When C1 N1 Ti2 (space group R-3m) is calculated with PBEsol, the mean atomic volume is 9.6 Å^3/atom.

We ran LDA on TaVN2 (tantalum vanadium nitride) (space group P-6) and found that its mean atomic volume is 10.1 Å^3/atom.

Measurements on PtAl2 (Fm-3m) find a volume of 17.20 Å³/atom (diffraction). We ran MACE-MPA-0 (machine-learned potential) on CaF2-type PtAl2 and found that its mean atomic volume is 17.4 Å^3/atom.

When Ca1 Sc2 Se2 Te2 (space group P2/m) is calculated with PBEsol, the mean atomic volume is 27.5 Å^3/atom.

We ran PET-OMat-S (machine-learned potential) on Al2 As2 In1 P1 (space group P3m1) and found that its mean atomic volume is 24.4 Å^3/atom.

Experimentally, InAs (F-43m) has a volume of 27.79 Å³/atom (diffraction). We ran PET-MAD-S 1.6 (machine-learned potential) on InAs (indium arsenide) and found that its mean atomic volume is 28.4 Å^3/atom.

We ran PET-OMAD-S+D3(BJ) (machine-learned potential) on Hf3SeS5 (space group P31m) and found that its mean atomic volume is 20.7 Å^3/atom.

When InSe (indium selenide) (space group Pnnm) is calculated with MACE-MPA-0+D3(BJ) (machine-learned potential), the mean atomic volume is 25.9 Å^3/atom.

When ordered PbSe0.5Te0.5 (space group Pmc21) is calculated with PBEsol, the mean atomic volume is 32.0 Å^3/atom.

In experiments on AlCu (C2/m), the volume is 14.03 Å³/atom (diffraction). When AlCu intermetallic (space group R-3m) is calculated with PBE, the mean atomic volume is 14.0 Å^3/atom.

When TiSnO4 (titanium tin oxide) (space group P21/c) is calculated with rigid-ion Morse (force field), the mean atomic volume is 10.5 Å^3/atom.

We ran PBEsol on ordered Hf0.5Zr0.5Si (space group Pmc21) and found that its mean atomic volume is 17.0 Å^3/atom.

When ordered Ga0.8Al0.2As0.2P0.4Sb0.4 (space group Cm) is calculated with PET-OMAD-S+D3(BJ) (machine-learned potential), the mean atomic volume is 22.9 Å^3/atom.

We ran LDA+U on Ta2NbVO10 (tantalum niobium vanadium oxide) (space group Pm) and found that its mean atomic volume is 15.6 Å^3/atom.

When ordered In0.5Ga0.5As (space group P3m1) is calculated with r2SCAN, the mean atomic volume is 25.6 Å^3/atom.

We ran PBE on wolframite-type ScTaO4 and found that its mean atomic volume is 12.0 Å^3/atom.

When Ga4Sc3AlO12 (space group P1) is calculated with MACE-MPA-0 (machine-learned potential), the mean atomic volume is 11.7 Å^3/atom.

Experiment gives Na2LiGaAs2 (Cmce) a volume of 20.82 Å³/atom (diffraction). We ran PBE on Na2LiGaAs2 (sodium lithium gallium arsenide) (space group Cmce) and found that its mean atomic volume is 21.3 Å^3/atom.

We ran MACE-MPA-0+D3(BJ) (machine-learned potential) on ordered AlP0.5Sb0.5 (space group P3m1) and found that its mean atomic volume is 24.1 Å^3/atom.

Measurements on ZrCl4 (P2/c) find a volume of 27.82 Å³/atom (diffraction). We ran PBE+D3(BJ) on ZrCl4 (zirconium chloride) (space group P2/c) (remark: doubtful) and found that its mean atomic volume is 27.6 Å^3/atom.

We ran PBE on Ta2NbN3 (tantalum niobium nitride) (space group P-62m) and found that its mean atomic volume is 10.9 Å^3/atom.

When InGaAlSb3 (indium gallium aluminum antimonide) (space group Pm) is calculated with PET-OMat-S+D3(BJ) (machine-learned potential), the mean atomic volume is 30.9 Å^3/atom.

When Mo1 Se1 Te1 (space group P-3m1) is calculated with LDA, the mean atomic volume is 21.5 Å^3/atom.

When C1 Si3 (space group Fmm2) is calculated with PET-OMat-S (machine-learned potential), the mean atomic volume is 15.6 Å^3/atom.

We ran MACE-MPA-0 (machine-learned potential) on LiBaH3 (space group Pm-3m) and found that its mean atomic volume is 12.7 Å^3/atom.

When Sn6SiGeO16 (space group Immm) is calculated with MACE-MPA-0 (machine-learned potential), the mean atomic volume is 11.6 Å^3/atom.

When As1 Ga1 In2 P2 (space group Cc) is calculated with r2SCAN, the mean atomic volume is 24.6 Å^3/atom.

Measurements on MgTe (P63mc) find a volume of 32.42 Å³/atom (diffraction). We ran PET-OMat-S (machine-learned potential) on NiAs-type MgTe (space group P63/mmc) and found that its mean atomic volume is 26.7 Å^3/atom.

When WMo2VS6O2 (space group Cm) is calculated with PBE+D3(BJ), the mean atomic volume is 16.1 Å^3/atom.

When L10 PdAu is calculated with r2SCAN, the mean atomic volume is 16.2 Å^3/atom.

In the lab, CsCl (Fm-3m) shows a volume of 43.24 Å³/atom (diffraction). We ran r2SCAN on NaCl-type CsCl and found that its mean atomic volume is 43.0 Å^3/atom.

When N2 O1 Ti2 (space group Cmc21) is calculated with PBE, the mean atomic volume is 16.7 Å^3/atom.